Computed values

## triclinic Bi14WO24 (space group P1), (11-2) face
r²SCAN results
surface energy σ: 0.25 J/m2

## B31 nickel monosilicide
revTPSS results
mean atomic volume: 11.7 Å³ per atom
experiment: volume = 12.09 Å³/atom (diffraction)

## rhombohedral Rb2Y2SbTe2 (space group R-3m)
a learned potential, on a structure that the potential relaxed and DFT didn't results
volume after relaxation with a machine-learning interatomic potential instead of DFT: 39.53 Å³ per atom
MLIP formation energy (MLIP-relaxed structure, no DFT relaxation): -1.297 eV per atom
ΔE_MLIP vs. competing phases (MLIP-relaxed, not DFT-relaxed): 61 meV atom⁻¹

## rhombohedral MgTi3O6 (space group R3), ISPIN = 1
r²SCAN results
mean atomic volume: 10.2 Å³ per atom

## cubic ZrOsTe (space group F-43m), (111) face
r²SCAN results
remark: may be polar
surface energy σ: 1.48 J/m2

## BaHfTe3 (space group Pnma), elements: metals
r2SCAN+rVV10 results
minimum site-exchange energy of two unlike atoms: 3.35 eV

## KYZrO4 (space group Pmmn)
r²SCAN results
shear modulus G: 33 GPa
Young's modulus: 84 GPa

## monoclinic MgZnAl2GeTe3 (space group Pc), carriers: holes
HSE06 without spin-orbit coupling, at 300 K results
hole density-of-states effective mass (HSE06, no SOC): 1.02 m₀

## cubic Gd3As5O12 (space group I-43m)
r²SCAN results
formation energy from the elements: -2.26 eV per atom

## rhombohedral Fe6GeSb3 (space group R3m)
r²SCAN results
incompressibility: 106 GPa

## rhombohedral Pt3Au (space group R-3m)
r²SCAN results
magnetic moment: 0.00 Bohr magnetons per atom

## orthorhombic LaTaO4 (lanthanum orthotantalate) (space group Pna21)
HSEsol results
mean atomic volume: 13.4 Å³ per atom
experiment: LaTaO4 (Cmc21): volume = 13.63 Å³/atom (diffraction)

## cubic SrZn4S5 (space group P213)
r2SCAN+rVV10 results
shear modulus G: 29 GPa
Young's modulus: 76 GPa

## monoclinic CsTeO2F (space group Cm)
r2SCAN+rVV10 results
magnetic moment: 0.00 Bohr magnetons per atom

## ZnIn2(P2S6)2 (space group P2/c)
r2SCAN+rVV10 results
incompressibility: 30 GPa

## triclinic W2Sb4O13 (space group P1)
r2SCAN+U results
formation energy from the elements: -1.75 eV per atom